{"compound": "Sb₄SeTe₅", "space_group": "P2/m, #10", "system": "freestanding sheet, layer number N = 1", "method": "r2SCAN+D3(BJ)", "cleavage energy [J/m2]": 0.33}
{"compound": "Ir2CuAl4", "space_group": "R-3m", "system": "neutral Cu vacancy, 49-atom cell", "method": "optB88-vdW", "density of states within about 0.4 eV of the Fermi level [states/eV per atom]": 0.294}
{"compound": "NbCu₂Zn₃", "space_group": "P4/mmm, #123", "method": "DFT (LDA)", "remark": "doubtful: it includes the strain energy of another functional's geometry", "formation energy [eV/atom]": -0.11}
{"compound": "Fe2HfSi2", "space_group": "Pbcm", "system": "(010) surface, 13.9 Å film", "method": "DFT-r2SCAN", "remark": "doubtful", "density of states within about 0.2 eV of the Fermi level [states/eV per atom]": 0.489, "spin polarisation near the Fermi level [%]": -17.44, "largest spin moment on one atom [μB]": 1.961}
{"compound": "RbTl2F7", "space_group": "Cmmm", "system": "(100) surface, 13.8 Å film", "method": "DFT-HSE06", "surface energy [J/m2]": 0.22}
{"compound": "permingeatite (Cu₃SbSe₄)", "method": "DFT (LDA)", "density of states within about 0.4 eV of the Fermi level [states/eV per atom]": 0.374}
{"compound": "TiSnPtS₆", "space_group": "Cm, #8", "system": "freestanding sheet, 2-layer stack", "method": "DFT-HSE06", "calculated smallest direct gap [eV]": 1.748, "hole mass (harmonic mean over directions) [m_e]": 0.399}
{"compound": "K2NiO2", "space_group": "I4/mmm", "method": "DFT-HSE06", "volume [Å³/atom]": 20.2, "measured": "volume = 20.06 Å³/atom (diffraction)"}